{"formula": "rhombohedral CsSn(OH)₃", "sg": "#146", "xc": "r2SCAN+rVV10", "heat of formation [eV/atom]": -1.26}
{"formula": "cubic ordered Ba₀.₅Sr₀.₅", "sg": "#221", "case": "wavelength: 633, thickness: 10", "xc": "DFT-r2SCAN", "CIELAB yellow-blue coordinate b*": 12, "chroma C*": 12, "α_sol (flat surface) [%]": 39, "visible light transmission (VLT) at 10 nm film thickness [%]": 58, "width of the energy window where the principal components of Re ε differ in sign [eV]": 0.00, "absolute reflectance anisotropy between polarizations at 633 nm [points]": 0}
{"formula": "tetragonal TlAgI₂ (thallium silver iodide)", "sg": "#140", "xc": "DFT-HSE06", "theoretical E_g (direct) [eV]": 2.02}
{"formula": "Cr3Si-type V₃Pt", "xc": "DFT-PBEsol", "intrinsic resistivity at 300 K [micro-ohm cm]": 135.8}
{"formula": "NaSn2As2", "sg": "R-3m", "xc": "DFT-r2SCAN", "theoretical energy band gap [eV]": 0.00, "expt.": "band gap = 0 eV (a metal, no gap)"}
{"formula": "Ba3CuZnSb3", "sg": "P-6", "xc": "DFT-r2SCAN", "calculated density [g/cc]": 5.56, "E_hull (compound itself excluded from the hull) [meV/atom]": 29, "energy of cohesion [eV/atom]": 3.35}
{"formula": "LiNi2CrO4", "sg": "P2/m", "xc": "r2SCAN+U", "remark": "the magnetic order is undecided", "net magnetic moment μ [Bohr magnetons per atom]": 0.88}
{"formula": "hexagonal Cs₃Mn₂GeCl₉", "sg": "#194", "xc": "r2SCAN+rVV10", "heat of formation [eV/atom]": -1.87}
{"formula": "hexagonal Na-Ag-Sn compound Na₃AgSn", "sg": "#187", "xc": "r2SCAN+rVV10", "volume [Å^3/atom]": 28.8}
{"formula": "rock-salt niobium carbide", "xc": "DFT-r2SCAN", "α_sol (flat surface) [%]": 38, "plasmonic FOM (−Re ε/Im ε) at 633 nm": 0.20, "reflectance R at λ = 633 nm [%]": 47, "visible light transmission (VLT) at 10 nm film thickness [%]": 41, "absolute reflectance anisotropy between polarizations at 633 nm [points]": 0, "ratio of the second-largest to the largest principal plasma energy": 1}
{"formula": "ilmenite-type zinc metasilicate", "xc": "DFT-r2SCAN", "theoretical E_g (direct) [eV]": 4.93}
{"formula": "tetragonal Pt-Cu-Ga compound Pt₂CuGa", "sg": "#139", "xc": "DFT-r2SCAN", "heat of formation [eV/atom]": -0.52}
{"formula": "Hf(CN2)2", "sg": "Pn-3m", "xc": "r2SCAN+rVV10", "calculated density [g/cc]": 2.10, "E_hull (compound itself excluded from the hull) [meV/atom]": 255, "energy of cohesion [eV/atom]": 6.33}
{"formula": "orthorhombic CaIrSi₂ (calcium iridium silicide)", "sg": "#63", "xc": "isotropic Eliashberg theory in PBEsol", "superconducting transition temperature from isotropic Eliashberg theory [K]": 2.8}
{"formula": "hexagonal SrPdN (strontium palladium nitride)", "sg": "#194", "xc": "DFT-r2SCAN", "net magnetic moment μ [Bohr magnetons per atom]": 0.00}
{"formula": "hexagonal Ca-Ga-Al compound CaGaAl", "sg": "#187", "xc": "DFT-r2SCAN", "net magnetic moment μ [Bohr magnetons per atom]": 0.00}
{"formula": "anti-Ruddlesden-Popper Sr₄Sb₂O", "sg": "#139", "xc": "DFT-r2SCAN", "remark": "without LO-TO splitting", "highest Γ-point phonon frequency [cm^-1]": 298}
{"formula": "tetragonal YbNiGeF", "sg": "#129", "xc": "DFT-r2SCAN", "heat of formation [eV/atom]": -1.87}
{"formula": "Li2Pb2Te3", "sg": "R-3m", "xc": "DFT-HSE06", "theoretical E_g (direct) [eV]": 1.49}
{"formula": "trigonal ZnGaSe₂ (zinc gallium selenide)", "sg": "#156", "xc": "r2SCAN+D4", "net magnetic moment μ [Bohr magnetons per atom]": 0.00}
{"formula": "beta-zinc pyrophosphate", "xc": "DFT-HSE06", "remark": "without LO-TO splitting", "highest Γ-point phonon frequency [cm^-1]": 1137}
{"formula": "orthorhombic NbOCl₂ (niobium oxide dichloride)", "sg": "#31", "case": "gap: HSE06, wavelength: 589, thickness: 500", "xc": "r2SCAN with independent particles and HSE06's gap, where absorption reaches 1 per μm", "remark": "by direct transitions alone, 0.18 eV above the indirect gap", "E(α = 1 μm⁻¹) [eV]": 2.08}
{"formula": "tetragonal CsBiTe₄ (cesium bismuth telluride)", "sg": "#125", "xc": "r2SCAN+rVV10", "calculated density [g/cc]": 6.15, "E_hull (compound itself excluded from the hull) [meV/atom]": 61, "energy of cohesion [eV/atom]": 2.68}
{"formula": "orthorhombic ScCoSi₂ (scandium cobalt silicide)", "sg": "#63", "case": "compare: mixture", "xc": "LDA against the same mixture", "LDA energy relative to the mixture of competing phases [meV/atom]": 67}